{"formula": "orthorhombic PdGe", "case": "(011) surface", "xc": "PET-MAD", "adsorption energy of whole H2O by a learned potential, which relaxed the structures [eV]": -0.18}
{"formula": "ZrAu", "sg": "P4/mmm, #123", "case": "(110) surface", "xc": "r2SCAN meta-GGA", "surface energy [J/m²]": 1.4}
{"formula": "Sc2Pt3Si2", "sg": "Pbam, #55", "xc": "r2SCAN meta-GGA", "net moment [μB per atom]": 0.0}
{"formula": "A15 V3Pd", "xc": "r2SCAN meta-GGA", "volume [Å³ per atom]": 14, "measured": "volume 14.07 Å³/atom (diffraction)"}
{"formula": "Mg8Cd15SnS24", "sg": "P1, #1", "case": "without spin polarization", "xc": "r²SCANh", "calculated band gap [eV]": 1.8}
{"formula": "PrSbO4", "sg": "P21/c", "xc": "r²SCAN+rVV10", "volume [Å³ per atom]": 13}
{"formula": "CuNi7Ta16O48", "sg": "P-1", "xc": "HSE06 hybrid DFT", "remark": "the magnetic order is undecided", "net moment [μB per atom]": 0.0}
{"formula": "Y3Ag2Al3", "sg": "Cmcm, #63", "case": "He interstitial defect (He_i)", "xc": "r2SCAN meta-GGA", "remark": "in a cell of 32 atoms", "binding energy of one added He atom [eV]": -1.03, "volume that one added He atom takes up [Å³]": 3.3}
{"formula": "KCu3Se2", "sg": "C2/m", "xc": "r2SCAN meta-GGA", "shear modulus [GPa]": 16, "Young's modulus [GPa]": 43}
{"formula": "In4Se3S2", "sg": "C2/m, #12", "xc": "r²SCAN+rVV10", "bulk modulus [GPa]": 49}
{"formula": "BaMg5Ge2", "sg": "Immm", "xc": "r2SCAN meta-GGA", "energy of formation [eV per atom]": -0.4}
{"formula": "WSeS", "sg": "P-3m1, #164", "case": "(0001) surface", "xc": "r²SCAN+D4", "surface energy [J/m²]": 0.2}
{"formula": "ε-FeSi", "case": "(100) surface", "xc": "the study of adsorption in HSE06 (starting from r²SCAN's structures)", "remark": "on one of two sides that nearly tie", "adsorption energy of H by HSE06 [eV]": -0.44}
{"formula": "Sr2Ni9Zn", "sg": "Cmmm, #65", "case": "(010) surface", "xc": "r2SCAN meta-GGA", "surface energy [J/m²]": 1.4}
{"formula": "Zn16Hf7MoO32", "sg": "C2/m, #12", "xc": "r²SCANh", "density [g/cm³]": 6.83, "energy above competing phases [meV/atom]": 77}
{"formula": "LuGe2", "sg": "Cmcm, #63", "case": "(111) surface", "xc": "RPBE", "adsorption energy of H by RPBE [eV]": 0.18}